Calculated properties

With DFT-r2SCAN, we obtain for the Rh-In compound RhIn2 (Fm-3m) a density of states within about 0.2 eV of the Fermi level of 0.492 states/eV per atom and a mean Fermi velocity of 8.926 10⁵ m/s.

Calculations on titanium(IV) sulfide (Pa-3) with MACE-MPA-0 (machine-learned potential) yield a volume of 18.1 Å³ per atom. Measurements on TiS2 (C2/m) find a volume of 39.12 Å³/atom (diffraction).

Calculations on molybdenum titanium telluride (Mo2TiTe6) (R-3) with vdW-DF-cx (remark: doubtful: it includes the strain energy of another functional's geometry) yield an energy of formation of -0.29 eV per atom.

Calculations on antifluorite dimagnesium carbide (+3% isotropic strain within the (001) plane) with DFT-HSE06 yield a volume of 14.0 Å³ per atom.